With MACE-MPA-0 (machine-learned potential), we obtain for Li6O2BrCl [P4/mmm] (2 + 2 superlattice) an atomic volume of 12 Å^3/atom.

With PET-MAD-S 1.6 (machine-learned potential), we obtain for LuSbPNF2 [Pm] (2 + 2 superlattice) an atomic volume of 18 Å^3/atom.

With PBE, we obtain for B4N2AsP [R3m] (2 + 2 superlattice) an atomic volume of 9 Å^3/atom.

Calculations on MoReS2Se2 [Cm] with PBE+D3(BJ) yield an atomic volume of 18 Å^3/atom.

With PBEsol, we obtain for ordered Zr$_{0.5}$Ti$_{0.5}$Si [Pmc2$_{1}$] (m/n superlattice, m = 4, n = 4) an atomic volume of 16 Å^3/atom.

With PBEsol, we obtain for CdHgZn2Se2Te2 [Pmm2] (2 + 2 superlattice) an atomic volume of 28 Å^3/atom.

With PBE, we obtain for alpha-FeSO$_{4}$ an atomic volume of 12 Å^3/atom. As measured, FeSO4 (Pnma) has a volume of 11.81 Å³/atom (293 K, diffraction).

Calculations on In$_{3}$GaAl$_{2}$Sb$_{6}$ [P-4m2] with MACE-MPA-0 (machine-learned potential) yield an atomic volume of 33 Å^3/atom.

With PBE, we obtain for ScGaAlBP$_{4}$ [P1] (m/n superlattice, m = 2, n = 2) an atomic volume of 19 Å^3/atom.

Calculations on CoPd [P-3m1] (3 + 3 superlattice) with MEAM (force field) yield an atomic volume of 13 Å^3/atom.

With r2SCAN, we obtain for fcc Ir [Fm-3m] an atomic volume of 14 Å^3/atom. As measured, Ir (Fm-3m) has a volume of 14.15 Å³/atom (diffraction).

Calculations on FeSeS [Pmn2$_{1}$] with MACE-MPA-0 (machine-learned potential) yield an atomic volume of 15 Å^3/atom.